Computed values

diamond (carbon), -0.5% uniaxial strain along [110] / Tersoff (force field) / volume: 5.6 Å³ per atom [experiment: unstrained C (Fd-3m): volume = 5.67 Å³/atom (diffraction)]
rhombohedral antimony triiodide in R-3, #148, +2% biaxial strain in the (0001) plane / PBE+D3(BJ) / static dielectric constant: 16.6 [experiment: unstrained SbI3 (R-3): static permittivity = 9.1 (293 K, at 375 MHz)]
GeTiO4 in P21/c, #14 / DFT (r2SCAN) / formation energy: -2.53 eV per atom
RuCoNi2 in C2/m, on the lattice of FeCoNi2 / DFT (PBE) / density of states within about 0.2 eV of the Fermi level: 1.729 states/eV per atom / mean Fermi velocity: 2.116 10⁵ m/s
SrPd2As2 in I4/mmm, #139 / DFT (PBEsol) / density of states within about 0.2 eV of the Fermi level: 0.405 states/eV per atom
AuCu5Br6 in P3m1 / GFN1-xTB (tight binding) / lowest optical phonon at the zone centre (negative if imaginary): 14.27 cm⁻¹
PbAs2S4 in Pnma / DFT (r2SCAN) / hole mass (harmonic mean over directions): 0.867 m_e
CuPt-ordered In0.5Ga0.5Sb, at 1 GPa / DFT (LDA) (remark: without LO-TO splitting) / highest zone-center phonon frequency: 222 cm⁻¹
GaSe, sheet / DFT (LDA) / electron affinity: 3.86 eV
Ti3MoAl8 in Amm2, #38 / EAM (force field) (remark: without LO-TO splitting) / highest zone-center phonon frequency: 286 cm⁻¹
BYNO (Ba2YNbO6) in Fm-3m, #225, on the lattice of Ba2ScNbO6 / DFT (PBE) (remark: without LO-TO splitting) / highest zone-center phonon frequency: 853 cm⁻¹ [experiment: unstrained Ba2YNbO6 (Fm-3m): highest zone-centre phonon = 806 cm⁻¹ (powder, Raman)]
ordered Cd0.25Zn0.75O in Amm2, #38 / DFT (r2SCAN) / formation energy: -1.48 eV per atom
rutile titanium dioxide, +1.5% biaxial strain in the (001) plane, other dimensions held / B3LYP / computed smallest direct gap: 3.626 eV [experiment: unstrained TiO2 (rutile, P42/mnm): smallest direct gap = 3.2 eV]
PdIrGe in P63/mmc, at 16 GPa / DFT (PBEsol) / volume: 13.5 Å³ per atom
HfZrGe2O8 in I-4, #82 / DFT (PBE) / mean electron effective mass: 0.78 electron masses
Cu4InGa3O8 in P-3m1, #164 / DFT (LDA) / formation energy: -1.43 eV per atom
NbSTe in F-43m, #216 / hybrid DFT (HSE06) / computed band gap: 0.00 eV
ordered AlSe0.5S0.5 in P-6m2, #187 / vdW-DF (remark: without LO-TO splitting) / highest zone-center phonon frequency: 465 cm⁻¹
ordered Mg0.5Zn0.5S in Cm, #8, +2.4% biaxial strain in the (001) plane, other dimensions held / HSE06@PBE / computed band gap: 3.62 eV
Sb4P3Cl3 in Cm, #8 / DFT (PBE) / density: 3.840 g/cm³ / mean distance to the nearest neighbour: 2.465 Å / lattice constant a: 18.94 Å / lattice constant b: 3.751 Å / lattice constant c: 9.195 Å / β of the conventional cell: 114.7 °
YSc4N5 in Immm, #71 / DFT (PBEsol) (remark: doubtful: it includes the strain energy of another functional's geometry) / formation energy: -2.00 eV per atom
bct Sn in I4/mmm, -3.6% uniaxial strain along [100] / WC+SOC / density of states within about 0.2 eV of the Fermi level: 0.548 states/eV per atom / mean Fermi velocity: 14.67 10⁵ m/s
InSc3O6 in R3, #146, -1% biaxial strain in the (0001) plane / DFT (PBE) / lattice constant a: 5.364 Å / lattice constant c: 14.64 Å / density: 4.720 g/cm³ / mean distance to the nearest neighbour: 2.075 Å / shortest distance from Sc to its first shell of neighbours: 2.062 Å / longest distance from Sc to its first shell of neighbours: 2.216 Å
orthorhombic zinc silicon nitride in Pna21, #33, -1.5% uniaxial strain along [010] / DFT (PBE) / longest distance from Si to its first shell of neighbours: 1.762 Å / mean transverse strain: 0.373 %